Computed values

According to r²SCAN, the (001) surface of BaAgSbSe3 in P21/m (9.0 Å film) has a theoretical bandgap of 1.64 eV.
In experiments on CaZrO3 (Pnma), the formation enthalpy is -1776 kJ/mol (powder, 298.15 K, hydrofluoric acid solution calorimetry). According to PBEsol, CaZrO3 in R3c has a ΔHf of -3.41 eV atom⁻¹.
At the HSE06 level, neutral P on the Ga site (site 7 of 7) in Ga7P2As4Sb in Cm (42-atom host supercell) shows a theoretical largest spacing between adjacent energy levels near the Fermi level of 0.402 eV and a theoretical electronic gap between occupied and empty levels of 0.402 eV.
According to PBEsol, a Sb-on-Bi substitution in Ga2SnBi2 intermetallic in I4/mmm (substituted fraction x = 1/10) has a cell length a of 3.828 Å, a unit cell dimension c of 17.32 Å, an average of the 13 shortest interatomic distances from the doping site of 3.415 Å and a ΔV/V (per-atom volumes) of -0.603 %.
At the PBEsol level, an As-on-Se substitution (next to 3 Al) in a sheet of indium aluminum selenide (InAlSe3) (dopant: As, 8.33%) (remark: doubtful: the moment doesn't fit the electron count, so bands are partly filled on this k-mesh) shows a net spin magnetic moment per cell of 0.778 μB and a maximum local spin moment of 0.114 μB.
According to PBEsol, As substituting for Li in ferroelectric LiTaO3 in R3c (1 in 8) has a substitution energy of 5.86 eV.
According to PBEsol+DMFT, Mn6CN2(11-20) in P-31m (9.4 Å slab) has a largest long-lived d-shell local moment in the paramagnetic state of 3.493 μB and a largest instantaneous d-shell magnetic moment of 3.687 μB.
At the r²SCAN level, a neutral missing Ti atom in Ti2PtPd intermetallic in Cmmm (32-atom supercell, referenced to the pure elements) shows a ΔEf of 1.81 eV.
According to r²SCAN, the (100) surface plane of VPd7 intermetallic in I4/mmm (9.7 Å slab) (remark: doubtful) has a density of electronic states g(E) within roughly 0.2 eV on either side of the Fermi level of 0.891 states/eV per atom, a spin polarization near the Fermi level of 9.33 % and a maximum local spin moment of 1.903 μB.
According to HSE12s, the (010) surface plane of magnesium palladium phosphide (MgPd3P) in P21/m (3.9 Å slab) has a work function of 4.46 eV.
At the r²SCAN level, the (110) surface plane of barium silver antimonide (BaAg2Sb2) in P4/nmm (9.5 Å slab) shows a surface energy of 0.63 J m-2.
At the HSE06 level, a Re-on-Mo substitution (12-fold site) in Mo3Al8 intermetallic in C2/m (substituted fraction x = 1/9) shows a substitution energy of 0.82 eV.
At the r²SCAN+rVV10 level, D022 niobium trialuminide in I4/mmm shows a density of electronic states g(E) within roughly 0.4 eV on either side of the Fermi level of 0.162 states/eV per atom.
According to SevenNet-0 (machine-learned potential), a neutral missing Ba atom in barium cadmium hydride (Ba2CdH6) in I4/mmm (45-atom supercell, referenced to the pure elements) has a ΔEf of 3.16 eV.
Experiment gives undoped Li2O (Fm-3m) a band gap of 8.0 eV. At the PBEsol+SOC level, a Cr-on-Li substitution in antifluorite lithium oxide (substituted fraction x = 1/32) shows a theoretical largest spacing between adjacent energy levels near the Fermi level of 2.680 eV and a theoretical electronic gap between occupied and empty levels of 1.411 eV.
According to PBEsol, Cd2BeSeTe2(010) in Imm2 (8.5 Å slab) has an electron affinity χ of 3.77 eV.
According to r²SCAN, a neutral missing Sb atom in Li2RbSbSe4 in I-42m (64-atom host supercell) has a theoretical largest spacing between adjacent energy levels near the Fermi level of 1.436 eV and a theoretical electronic gap between occupied and empty levels of 0.000 eV.
As measured, Ca3V2O8 (R3c) has a formation enthalpy of -3782.5 kJ/mol (298 K). According to HSE06, calcium orthovanadate in R-3m has a ΔHf of -2.95 eV atom⁻¹.
At the r²SCAN+SOC level, a neutral Nb-on-Sc antisite (site 2 of 2) in Sc3TaNb2C6 in C2/m (36-atom cell, from the pure elements) (remark: doubtful: it includes the strain energy of another functional's geometry) shows a ΔEf of -0.10 eV.
At the PBEsol level, ordered Sr0.875Ca0.125Mg0.25Zn0.75 in Fmm2 shows a volume per atom of 29.0 A^3/atom.
According to WC, the (001) surface plane of Sr5Ca2 intermetallic in C2/c (15.9 Å slab) has a work function of 1.11 eV.
At the DD-r²SCANH level, a neutral missing Sr atom in Cs2SrMgBi2 intermetallic in P-4m2 (24-atom host supercell) (remark: doubtful) shows a theoretical largest spacing between adjacent energy levels near the Fermi level of 0.323 eV.
According to r²SCAN, the (100) surface plane of Mg5LaY2 intermetallic in I4/mmm (10.6 Å slab) has a surface energy of 0.98 J m-2.
According to PBEsol, SnPb3Se3Te(110) in P4mm (12.6 Å slab) has a surface energy of 0.24 J m-2.
According to HSE12, an As-on-Se substitution (site 3 of 4) in titanium molybdenum selenide (TiMo3Se8) in Pmm2 (substituted fraction x = 1/16) has a density of electronic states g(E) within roughly 0.4 eV on either side of the Fermi level of 0.269 states/eV per atom.
At the r²SCAN level, the (100) surface plane of BaSr2Zn4 intermetallic in Immm (4.4 Å slab) shows an average nearest-neighbor distance of 2.889 Å, a distance between the top and bottom atomic planes of the slab of 4.017 Å and a smallest interatomic separation of 2.598 Å.
At the PBEsol level, a neutral missing N atom in manganese tungsten nitride (MnWN2) in P63/mmc (32-atom host supercell) shows an average outward relaxation of the first-neighbor shell around the defect of 0.001 Å and a maximum host-atom displacement of 0.054 Å.
According to r²SCAN, a (001) thin film of Sc2GaSn3 intermetallic (around 8 Å in thickness, indices relative to the ordered structure's axes, outermost Sn exchanged for Zn) (remark: doubtful) has a density of electronic states g(E) within roughly 0.2 eV on either side of the Fermi level of 0.923 states/eV per atom.
According to MACE-MPA-0 (machine-learned potential), BaZn2Al intermetallic in R3m has a ΔHf of -0.17 eV atom⁻¹.
According to r²SCAN, a neutral Pd-on-Bi antisite in ZrPd6Bi in P4/mmm (32-atom cell) has a density of electronic states g(E) within roughly 0.4 eV on either side of the Fermi level of 0.386 states/eV per atom.
At the HSE06 level, the (110) surface plane of cesium iridium hydride (Cs3IrH6) in Fm-3m (9.5 Å slab) shows a surface energy of 0.30 J m-2.
According to r²SCAN, the (100) surface plane of calcium zirconium vanadium oxide (CaZrV2O8) in I-4m2 (3.5 Å slab) has an electron affinity χ of 4.26 eV.